{"formula": "orthorhombic InS", "case": "start: r²SCAN", "xc": "GW (G0W0 from r²SCAN)", "calculated VBM–CBM gap [eV]": 1.95, "experiment": "band gap = 2.11 eV (orthorhombic, single crystal, 10 K, optical absorption)"}
{"formula": "InSbSe", "sg": "Pnma", "xc": "r2SCAN", "calculated VBM–CBM gap [eV]": 1.06}
{"formula": "Na4MgSi2Se6", "sg": "C2", "xc": "HSE06", "calculated VBM–CBM gap [eV]": 3.75, "experiment": "band gap = 2.85 eV (monoclinic)"}
{"formula": "skutterudite Ir2Sn3Se3", "sg": "R-3", "xc": "HSE06", "calculated VBM–CBM gap [eV]": 1.10}